Calculated properties

Na2Y3Au4 (I4/mmm), (001) surface; r2SCAN+rVV10; work function: 2.60 eV
tetragonal BeAl2Se4 (I-4, no. 82); hybrid DFT (HSE06); calculated E_gap: 3.28 eV
cubic Cs2Sn2O3 (I2_13, no. 199); PBE0; E_g^PBE0: 2.76 eV
GeMe3(NEt2), 100 °C; PBE-D3; oxide-surface transition-state energy: 0.00 eV; oxide-surface reaction energy: -0.63 eV; log10 of the oxide selectivity: 10.7; log10 of the exposure required for full coverage of the hole, in Pa·s: 3.68
TlAs4O6Br (P6/mmm); optB86b-vdW; atomic volume: 18.4 A^3/atom
hexagonal Zr3Tc2Ga3B (P6_3/mcm, no. 193); DFT (r2SCAN); total magnetic moment per atom: 0.00 μ_B/atom
orthorhombic MgTeO3 (Pnma, no. 62); r2SCAN+rVV10; E_ST (hole): 0.31 eV; position of the hole polaron level relative to the valence band edge: 1.13 eV
tetragonal Cs2Cu9Te2Se5 (I4mm, no. 107); the learned potential PET-MAD, at its own relaxed structure and not DFT's; MLIP-relaxed volume: 21.49 A^3/atom; ML-potential energy of formation for structures optimised with the same potential: -0.404 eV/atom; energy relative to competing phases from a machine-learning potential at its own optimized geometries: 15 meV atom⁻¹
monoclinic Mo2S3(10-1) (P2_1/m, no. 11); RPBE; E_ad of H using RPBE: 0.13 eV; E_ad of S using RPBE: 0.54 eV; RPBE adsorption energy difference E_ads(H) − E_ads(S): -0.41 eV
hexagonal ScPtIn(11-21) (P-62m, no. 189); learned potential, on a structure that it relaxed and DFT didn't; ΔE_H* (MLFF energy and relaxation, not DFT-relaxed): -0.53 eV; ML-potential ΔE_ads(CH3) on the ML-relaxed, not DFT-relaxed, structure: 0.32 eV; machine-learning force field (MLFF) ΔE_ads(H) − ΔE_ads(CH3) after MLFF relaxation with no DFT refinement: -0.84 eV
monoclinic BaY2Si3O10 (P2_1/m, no. 11); DFT (r2SCAN); atomic volume: 13.6 A^3/atom; vs expt.: volume = 13.51 Å³/atom (293 K, diffraction)
rhombohedral TlSbF6 (R-3, no. 148); DFT (r2SCAN); formation energy per atom: -2.48 eV/atom
r-BN; r2SCAN+D4; mass per unit volume: 2.32 g/cm³; signed distance to the hull of all other phases (positive above): -1248 meV atom⁻¹; vs expt.: density = 2.25 g/cm³ (rhombohedral)
tetragonal SrAs4 (P4_12_12, no. 92); hybrid DFT (HSE06); calculated E_gap: 1.61 eV
rhombohedral ordered Mg0.8Hg0.2Cl2 (R-3m, no. 166); r2SCAN+rVV10; total magnetic moment per atom: 0.00 μ_B/atom
monoclinic Ni9Sb4As6 (P2_1/m, no. 11); DFT (r2SCAN); atomic volume: 15.9 A^3/atom
CsCl-type YRh(110); DFT-PBE; surface energy: 1.27 J/m^2
rhombohedral LaLuAl2O6(11-20) (R3, no. 146), against: SiC; band alignment (HSE06, as a correction to r2SCAN); electron barrier height Φ_e from cubic SiC calculated with HSE06: 3.55 eV; HSE06 VBO for holes coming from cubic SiC: 0.98 eV; lowest charge-carrier barrier from cubic-phase SiC with the HSE06 hybrid functional: 0.98 eV
ceria (CeO2) (Fm-3m, no. 225); DFT (r2SCAN); bulk modulus K: 192 GPa; vs expt.: bulk modulus = 230 GPa (fluorite, pressure derivative 4, diamond anvil cell compression)
rhombohedral PbV2O7 (R-3, no. 148); r2SCAN+rVV10; atomic volume: 17.0 A^3/atom
orthorhombic Ba2Sc3Rh9(001) (Immm, no. 71); learned potential, on a structure that it relaxed and DFT didn't; E_ads(H) (MLIP relaxation and energy): -0.60 eV; E_ads(N) (MLIP relaxation and energy): -0.11 eV; hydrogen adsorption energy minus nitrogen adsorption energy with structures relaxed and evaluated by a machine-learning potential: -0.49 eV
orthorhombic La2RhGa (Amm2, no. 38); DFT (r2SCAN); formation energy per atom: -0.71 eV/atom
orthorhombic CaYPd6 (Pmma, no. 51), H interstitial; DFT (r2SCAN); H binding energy (one added atom): 0.55 eV; ΔV_rel(H_i): 2.7 Å^3; change in the cell's net magnetic moment due to a single hydrogen interstitial: 0.00 Bohr magnetons
cubic ZrNi2As (Fm-3m, no. 225); DFT-PBE; calculated E_gap: 0.00 eV